First-principles data

We ran DFT (PBE) on YSc2N3 (space group P-3m1) (+1% biaxial strain in the (0001) plane, other dimensions held) and found that its D(E) averaged from about 0.4 eV below to about 0.4 eV above EF is 0.036 states/eV per atom. When rorisite (CaFCl) (space group P4/nmm) is calculated with PBE0@PBE, the theoretical minimum vertical band gap is 8.221 eV. When zirconium dioxide (space group Fm3̄m) (on the lattice of CeO2) is calculated with SevenNet-l3i5 (machine-learned potential), the B0 is 118 GPa. Experimentally, ZrO2 (cubic, Fm-3m) has a bulk modulus of 239 GPa (film, nanostructure, nanocrystalline, 5-10 nm grains, stabilizer-free, derived from indentation, nanoindentation). We ran DFT (PBE) on cadmium metasilicate (space group Pmn2₁) and found that its me* is 0.43 m_e. We ran DFT (PBE) on Ba₃HfTi₂O₉ (space group P4mm) and found that its theoretical Eg is 1.83 eV. We ran PBE+D3(BJ) on MgZn₂O₃ (space group P3m1) and found that its theoretical Eg is 1.29 eV. In the lab, MgZn2O3 (alloy, P63mc) shows a band gap of 3.99 eV (film, optical transmission). We ran PBE+D4 on copper(I) tetrachloroaluminate (space group P2/m) (+1.2% uniaxial strain along [100]) and found that its mean atomic volume is 21.0 Å3/atom. In experiments on unstrained CuAlCl4 (Pna21), the volume is 25.06 Å³/atom (293 K, diffraction). We ran optB88-vdW on GeC₃O₈ (space group C2) (+4.5% biaxial strain in the (001) plane) and found that its hole effective mass mh* harmonically averaged over directions is 2.042 m_e. When a 2D form of titanium(IV) sulfide is calculated with DFT (PBEsol), the average nearest-neighbor distance is 2.405 Å, the height difference Δz between the highest and lowest atoms is 2.853 Å, the a is 3.354 Å and the mean bond length between the Ti site and its 6 nearest neighbours is 2.405 Å. When TiTaN₂ (space group P4/mmm) (+3% biaxial strain in the (001) plane) is calculated with TPSS, the D(E) averaged from about 0.2 eV below to about 0.2 eV above EF is 0.461 states/eV per atom. When CaBaTi₂O₆ (space group P4/mmm) is calculated with DFT-LDA (remark: doubtful: it includes the strain energy of another functional's geometry), the formation enthalpy is -3.47 eV/atom. We ran HSE06@PBE on β-silicon nitride (+1.5% shear strain between [1-100] and [11-20]) and found that its theoretical Eg is 5.71 eV. Experiment gives unstrained Si3N4 (amorphous) a band gap of 5.0 eV (approximate value). When Li2Pd4BiAsO8 (space group P4mm) is calculated with DFT (PBE), the a is 6.922 Å, the unit-cell edge length c is 4.425 Å, the crystal density is 6.669 g/cc and the average nearest-neighbor distance is 2.000 Å. When Ni₅Ge₃ (space group C2/c) (at 20 GPa) is calculated with PW91, the mean atomic volume is 11.5 Å3/atom. We ran PBE+D3(BJ) on Hf₂ZrS₆ (space group R3̄) (+2% biaxial strain in the (0001) plane) (remark: without LO-TO splitting) and found that its maximum zone-center phonon frequency (no LO-TO splitting) is 319 1/cm. We ran DFT (PBE) on ordered Sn₀.₇₅Ge₀.₂₅O₂ (space group C2/m) (+1% biaxial strain in the (001) plane) and found that its theoretical Eg is 0.66 eV. When barium germanate (space group P6₃mc) is calculated with DFT (PBE), the mean atomic volume is 14.9 Å3/atom. When SnMoSe₄ (space group P6̄m2) (+1.5% biaxial strain in the (0001) plane) is calculated with rev-vdW-DF2, the D(E) averaged from about 0.2 eV below to about 0.2 eV above EF is 0.305 states/eV per atom. We ran DFT (PBEsol) on Ca₆SnO₈ (space group Fm3̄m) and found that its crystal density is 3.780 g/cc, its average nearest-neighbor distance is 2.251 Å, its a is 9.495 Å and its mean bond length between the Sn site and its 6 nearest neighbours is 2.111 Å. We ran PBE+D3(BJ) on Ge₅Si₂C₃ (space group R3m) (+1.2% shear strain between [0001] and [11-20]) and found that its D(E) averaged from about 0.2 eV below to about 0.2 eV above EF is 0.175 states/eV per atom. When PbAl₂SnO₆ (space group R32) is calculated with SevenNet-l3i5 (machine-learned potential) (remark: without LO-TO splitting), the maximum zone-center phonon frequency (no LO-TO splitting) is 750 1/cm. We ran DFT (PBEsol) on 27R-silicon carbide (+2.4% biaxial strain in the (0001) plane) and found that its me* is 0.38 m_e. Experimentally, unstrained SiC (phase not stated) has an electron mass of 0.6 m_e. We ran DFT (PBEsol) on ZrNb₂N₃ (space group P3̄m1) and found that its a is 3.125 Å, its unit-cell edge length c is 7.683 Å, its crystal density is 8.153 g/cc and its average nearest-neighbor distance is 2.204 Å. We ran PBE+U on Mn₄InFeO₇ (space group P6₃/mmc) and found that its magnetic moment per atom is 0.00 μB per atom.